Calculated properties

formula & symmetry & system & functional & remark & result & observed \\
\hline
Al6As6GaN & #8 & +2.4% [100] uniaxial strain & r²SCAN & - & theoretical minimum direct band gap 0.673 eV & - \\
BiCoRh2 & #139 & FM configuration & SCAN+rVV10 & - & total magnetic moment per atom 0.6 μB/atom & - \\
AlCeGa3Ni & #63 & - & HSE06 & - & theoretical bandgap energy 0.0 eV & - \\
AsCuS & #60 & - & PBEsol & doubtful: the gap is so narrow that the bands may be inverted & harmonic average of the effective mass of holes over crystal directions 0.158 m0 & - \\
AgTa & #67 & - & OFR2 & - & average DOS within approximately ±0.2 eV of the Fermi level 0.700 states/eV per atom; average Fermi velocity 4.544 10⁵ m/s & - \\
MgPb4S5 & #79 & - & PET-OMAD-S (machine-learned potential) & without LO-TO splitting & top zone-centre optical mode 235 cm-1 & - \\
ordered Ta4CoAl0.5Ga0.5 & #89 & biaxial ε∥ = -3%, (001) plane & PBEsol & - & average DOS within approximately ±0.4 eV of the Fermi level 0.767 states/eV per atom; E_strain 39.89 meV atom⁻¹; mean in-plane stress σ∥ (positive = tensile) -13.69 GPa & - \\
orthorhombic barium silicide & #62 & biaxial ε∥ = +3.6%, (100) plane & evGW@r²SCAN & - & theoretical minimum direct band gap 1.618 eV & BaSi2 (Pnma): smallest direct gap = 1.39 eV (film, 500 nm, 295 K, direct absorption edge from photocurrent spectrum) \\
C8H20AsLiO4 & C2/c & at 12 GPa & PBEsol+D3(BJ) & - & maximum local spin moment 0.719 μB & - \\
Rb2CdGeSe4 & C2 & - & PBEsol & - & electron band mass 0.43 m0 & - \\
BaSrNH & Cm & +1% biaxial strain in the (010) plane & r²SCAN & - & unit cell dimension a 6.712 angstrom; unit-cell parameter b 11.37 angstrom; lattice constant c 6.789 angstrom; mass per unit volume 4.617 g/cm³; average distance from each atom to its closest neighbor 2.652 angstrom; smallest first-neighbour distance of nitrogen 2.576 angstrom & - \\
CoIrSi2Sr2 & #115 & - & LDA & - & theoretical bandgap energy 0.0 eV & - \\